DFT results

Calculations on a (11-20)-oriented GaAlN2 surface (P3m1, #156) (7.9 Å film) with LDA yield a calculated smallest direct gap of 2.160 eV. With r²SCAN, we obtain for CaWO4 (I41/a) an elastic constant C44 of 34.07 GPa, a Poisson's ratio (Hill average) of 0.303, a longitudinal speed of sound in a polycrystal of 4.710 km/s, a transverse speed of sound in a polycrystal of 2.505 km/s and an elastic Debye temperature of 354.5 K. Measurements on CaWO4 (I41/a) find a C44 of 33.5 GPa (tetragonal, single crystal, 298 K), a Poisson's ratio of 0.293 (tetragonal, 295 K, Hill average of single-crystal elastic constants), a longitudinal speed of sound of 4.616 km/s (tetragonal, 293 K, Hill average of measured adiabatic single-crystal elastic constants), a transverse speed of sound of 2.472 km/s (tetragonal, 293 K, Hill average of single-crystal elastic constants) and a Debye temperature of 348.1 K (tetragonal, 295 K, from elastic constants, Hill average of single-crystal elastic constants). Calculations on a (001)-oriented B1 magnesium oxide surface (6.4 Å film) with SCAN yield a surface energy of 1.12 J/m2. Experiment gives the (001) surface of MgO (Fm-3m) a surface energy of 1.2 J/m² (rock-salt, (001) face). Calculations on a neutral O vacancy in alpha-TeO2 (P41212) (24-atom cell, Te-rich) with r²SCAN yield a defect formation energy of 1.11 eV. Calculations on sodium cobalt oxide (Pmmn, #59) with PBEsol yield a density of states within about 0.2 eV of the Fermi level of 0.772 states/eV per atom, a spin polarisation near the Fermi level of -67.59 % and a largest spin moment on one atom of 0.565 μB. With PBEsol, we obtain for the (100) surface of AgBiOTe (P4/nmm) (8.1 Å film) an ionization energy of 4.03 eV. With PBEsol, we obtain for a (11-20)-oriented Li2AuAlAs2 surface (R3m, #160) (6.4 Å film) an ionization energy of 4.25 eV. With rev-vdW-DF2, we obtain for α-tin monoselenide (Pnma, #62) a lattice constant a of 11.68 Å, a lattice constant b of 4.208 Å, a lattice constant c of 4.434 Å, a density of 6.027 g/cm³, a mean distance to the nearest neighbour of 2.778 Å and a mean spacing of the layers of 5.839 Å. As measured, SnSe (Pnma) has a = 11.497, b = 4.151, c = 4.452 Å (powder XRD, on the paper's own axes) and a density of 6.17 g/cm³ (273 K). With revTPSS, we obtain for the point defect Se_{S} (6-fold site) in a sheet of GeBi2S2Te2 (1 in 8) (remark: doubtful) an ionization energy of 5.21 eV. Calculations on a neutral O vacancy (next to 2 Ge and 1 Si) in SnGe2SiO8 (C2/m) (36-atom cell, from the pure elements) with r²SCAN yield a defect formation energy of 4.78 eV. Calculations on Cs4SnPb3I12 (Im-3m) with PET-MAD-S 1.6 (machine-learned potential) yield an energy of formation of -1.29 eV/atom. Calculations on Hg4ZnSe5 (R3m, #160) with PBEsol yield a volume of 27.5 Å³/atom.